[GGA-PBEsol] monoclinic GaInAs₂ (space group Cm), (001) biaxial strain, ε = -0.75%: lowest optical phonon at the zone centre (negative if imaginary) = 37.36 cm⁻¹
[r²SCAN] cubic In₃Ca (space group Pm3̄m): resistivity at 300 K = 11.7 μΩ cm
[r²SCAN+SOC] Ti2TaMo3 (space group Cmmm), -1% uniaxial strain along [100]: volume = 16.0 Å³ per atom
[MACE-MPA-0+D3(BJ) (machine-learned potential)] trigonal Zn₃Hg₂MgS₆ (space group P3m1): formation energy = -0.72 eV per atom
[r²SCAN+rVV10] trigonal Mo₂WTaS₈ (space group P3m1): calculated band gap = 0.00 eV
[r²SCAN] tetragonal AlInZr₂ (space group I4̄m2): resistivity at 300 K = 39.7 μΩ cm
[LC-ωPBE] tetragonal perovskite HfSrO₃, (110) biaxial strain, ε = -0.75%: calculated smallest direct gap = 11.31 eV [experimental value: HfSrO3 (Pnma): band gap 6.1 eV (film, spectroscopic ellipsometry)]
[PET-OMat-S (machine-learned potential)] tetragonal IrCoLuGe₂ (space group I4̄m2), (001) biaxial strain, ε = -1.5% (remark: without LO-TO splitting): highest zone-center phonon frequency = 299 cm⁻¹
[HSE06+D3] COS (space group R3m), at 3 GPa: volume = 17.4 Å³ per atom
[GW (G0W0@r²SCAN)] rhombohedral ZnHg₃CdS₅ (space group R3m), under 0.5 GPa pressure: calculated band gap = 0.74 eV
[PET-MAD-S 1.6+D3(BJ) (machine-learned potential)] Hf2S3Se (space group Pm), -0.75% biaxial strain in the (100) plane: lowest optical phonon at the zone centre (negative if imaginary) = 62.01 cm⁻¹
[GGA-PBEsol] tetragonal AgY₂In (space group P4/mmm): elastic constant C13 = 59.89 GPa, elastic constant C33 = 99.27 GPa, elastic constant C44 = 44.29 GPa, Poisson's ratio (Hill average) = 0.303, longitudinal speed of sound in a polycrystal = 4.049 km/s, transverse speed of sound in a polycrystal = 2.153 km/s
[GGA-PBEsol] hexagonal Ni₅Pt (space group P6̄m2), (0001) biaxial strain, ε = +0.75%: lowest optical phonon at the zone centre (negative if imaginary) = 55.26 cm⁻¹
[r²SCAN] CGeSi4 (space group Imm2): density = 3.252 g/cm³, mean distance to the nearest neighbour = 2.176 Å, lattice constant a = 3.595 Å, lattice constant b = 3.606 Å, lattice constant c = 15.52 Å, mean distance from the C site to its 4 nearest neighbours = 2.057 Å
[mBJ] triclinic Mg₄Si₃GeN₈ (space group P1), +2.4% [010] uniaxial strain: calculated band gap = 4.94 eV
[HSE] SiO2 (space group Ama2) (remark: doubtful: two programs disagree under PBEsol): mean distance to the nearest neighbour = 1.609 Å
[sX-LDA] hexagonal Au₂Ta (space group P6/mmm): density of states within about 0.2 eV of the Fermi level = 0.216 states/eV per atom, mean Fermi velocity = 8.264 10⁵ m/s
[r²SCAN+rVV10] trigonal PtTiS₂Se₂ (space group P3̄m1): density of states within about 0.2 eV of the Fermi level = 0.138 states/eV per atom
[r²SCAN] tetragonal SnV₂ (space group I4/mmm), +2% biaxial strain in (100), no Poisson relaxation: calculated band gap = 0.00 eV
[r²SCAN+rVV10] Sc2Zr3N4 (space group P-3m1): volume = 13.0 Å³ per atom
[r²SCAN] monoclinic Zn₂K₃RbAs₂H₂ (space group Pm), -3.6% [001] uniaxial strain: volume = 25.8 Å³ per atom
[r²SCAN] trigonal Al₂InPAs₂ (space group P3m1): lattice constant a = 4.060 Å, lattice constant c = 9.988 Å, density = 4.072 g/cm³, mean distance to the nearest neighbour = 2.444 Å
[HISS] BaNbSbO6 (space group Cm): shear modulus (Hill average) = 44.76 GPa, Young's modulus (Hill average) = 115.7 GPa, highest zone-centre vibration of the computed cell = 896.0 cm⁻¹, energy of mixing from BaNb2O6 and BaSb2O6 in the C2/m structure = 22.82 meV/atom, Poisson's ratio (Hill average) = 0.292, longitudinal speed of sound in a polycrystal = 5.370 km/s
[rVV10] trigonal PtZrHfSe₆ (space group P3m1): lowest optical phonon at the zone centre (negative if imaginary) = 20.46 cm⁻¹
[GGA-PBEsol] MgCu2SiS4 (space group Pmn21), -2.4% biaxial strain in the (010) plane: energy relative to the unstrained cell = 8.606 meV/atom, mean in-plane stress, positive in tension = -3.091 GPa
[HSE] NiSi2 (space group Fm-3m): formation energy = -0.35 eV per atom [experimental value: formation enthalpy -94.2 kJ/mol (298 K)]
[HSE] cubic Al₄NbSc (space group F4̄3m): bulk modulus = 122 GPa
[r²SCAN] orthorhombic Rb₄HCl₃ (space group Cmmm): volume = 34.5 Å³ per atom
[r²SCAN+D3(BJ)] HfS2 (space group Fd-3m): volume = 22.6 Å³ per atom
[HSE] cubic NbScPb₂O₆: calculated band gap = 3.67 eV [experimental value: NbScPb2O6 (alloy, Pm-3m): band gap 3.2 eV (optical absorption edge)]
[rVV10] monoclinic NbOClBr₂ (space group C2): shear modulus (Hill average) = 12.69 GPa, Young's modulus (Hill average) = 31.71 GPa, Poisson's ratio (Hill average) = 0.249
[GGA-PBEsol] rhombohedral GaZr₂N (space group R3̄m), in the Ti₂GaN lattice (remark: without LO-TO splitting): highest zone-center phonon frequency = 668 cm⁻¹